We ran r2SCAN meta-GGA on Al20 Gd11 O48 Sb1 [F222] (gap: HSE06, wavelength: 589, thickness: 500) and found that its calculated Kane energy of the transition across the least direct gap is 0.04 eV.
We ran r2SCAN meta-GGA on Co5 Ta3 [R-3m] and found that its shear modulus is 95 GPa and its Young's modulus is 249 GPa.
When neutral V_{C} in C4 Hf1 Ta3 [Pm-3m] (carbon chemical potential at its upper limit) is calculated with r2SCAN meta-GGA, the formation energy is 0.58 eV.
When a (0001)-oriented surface of Sb3 Sn1 [R-3m] is calculated with RPBE, the adsorption energy of H by RPBE is 0.245 eV, the adsorption energy of CO by RPBE is -0.01 eV and the adsorption energy of H less that of CO by RPBE is 0.25 eV.
When interstitial As in PbS2 [I4/mcm] is calculated with a hydrogen-like model (on r2SCAN's band mass) (remark: a hydrogen-like estimate), the defect's acceptor level, above the valence-band top is 0.00 eV and the defect's deepest level, from the nearer band edge is 0.00 eV.
When Bi6 Np1 O12 [R-3] is calculated with r2SCAN meta-GGA, the volume is 16.3 Å³ per atom.
We ran r2SCAN meta-GGA on As1 O1 V3 [Cmcm] and found that its magnetic moment is 0.00 μB per atom.
When Mg1 Ni4 O8 [R-3m] is calculated with r2SCAN+U, the lowest optical vibration at Γ is 182 cm⁻¹.
When Mo1 S24 Ti7 [Cm] is calculated with r2SCAN+rVV10, the density is 3.37 g/cm³, the energy above competing phases is 27 meV/atom and the cohesive energy is 4.63 eV/atom.
We ran r2SCAN meta-GGA on D019 trititanium aluminide (NM calculation) and found that its calculated band gap is 0.00 eV. Measurements on Ti3Al (P63/mmc) find a band gap of 0 eV (metallic, no gap).
When lithium trisilicate [Pbcm] is calculated with r2SCAN+rVV10, the magnetic moment is 0.00 μB per atom.
We ran r2SCAN+U on Zn3CoFe8O16 [P-4m2] and found that its density is 5.27 g/cm³ and its energy above competing phases is 3 meV/atom.
We ran r2SCAN meta-GGA on Cr1 In1 Mg1 Se4 [Imma] and found that its bulk modulus is 64 GPa.
We ran an estimate of Ce³⁺'s light (r2SCAN+U ΔSCF and a learned potential's force constants, scaled to measurement) on BZBP [Pmn21] and found that its estimated energy of Ce³⁺'s 5d-4f emission is 3.86 eV.
When a (310)-oriented surface of Mg3 O4 Sc1 [Pm-3m] is calculated with r2SCAN meta-GGA, the surface energy is 0.56 J/m².
We ran r2SCAN+rVV10 on Ca4 O11 Ti4 [P1] and found that its bulk modulus is 164 GPa.
We ran r2SCAN meta-GGA on a (010)-oriented surface of Cd1 Mg2 Se3 [Cmc21] and found that its surface energy is 0.44 J/m².
When Pd4 Ru1 Ti3 [P4/mmm] is calculated with r2SCAN meta-GGA, the elongation of the equilibrium shape is 1, the flatness of the equilibrium shape is 1.03, the share of the equilibrium shape on its main form of face is 21.2 %, the mean surface energy of the equilibrium shape is 1.97 J/m², the formation energy of a 5 nm particle is -0.440 eV per atom and the sphericity of the equilibrium shape is 0.96.
We ran r2SCAN meta-GGA on Ba1 In9 Mg3 [C2/m] and found that its bulk modulus is 40 GPa.
When Ca2MnO4 [Cmce] is calculated with r2SCAN+rVV10, the volume is 11.4 Å³ per atom.
We ran r2SCAN+U on Al1 B15 Ni8 O32 [P1] and found that its formation energy is -2.27 eV per atom.
We ran r2SCANh on rock-salt ytterbium(II) oxide (NM calculation) and found that its density is 11.30 g/cm³.
When B2 HfCo [Pm-3m] is calculated with r2SCAN meta-GGA, the volume is 15.8 Å³ per atom. Experiment gives HfCo (Pm-3m) a volume of 15.84 Å³/atom (diffraction).
When Mg2 O5 Te1 [Cmcm] is calculated with HSE06 hybrid DFT, the calculated band gap is 4.31 eV.
We ran r2SCAN meta-GGA on BaTa4O6 [P4/mmm] and found that its formation energy is -2.68 eV per atom.
We ran r2SCAN meta-GGA on Hf1 O6 Si2 [P42/mnm] and found that its magnetic moment is 0.00 μB per atom.
When Ba3Te4O11 [P-1] is calculated with r2SCAN+rVV10, the formation energy is -2.00 eV per atom.
We ran DFT (PBEsol) on a (311)-oriented surface of Mo1 Zn7 [Fm-3m] and found that its surface energy is 1.48 J/m².
We ran DFT (PBEsol) on Fe1 Zr2 [I4/mcm] and found that its bulk modulus is 133 GPa.
When Li1 O4 Ti2 [P-1] is calculated with r2SCAN+U (remark: the magnetic order is undecided), the largest atomic moment is 0.61 μB, the magnetisation is 0.00 T and the lead of parallel spins over the best other order is -1 meV per magnetic atom.
We ran r2SCAN meta-GGA on sodium carbodiimide [C2/m] and found that its density is 2.25 g/cm³, its energy above competing phases is -163 meV/atom and its cohesive energy is 4.46 eV/atom.
When Ag1 La2 Ni2 [Cmmm] is calculated with r2SCAN+rVV10, the calculated band gap is 0.00 eV.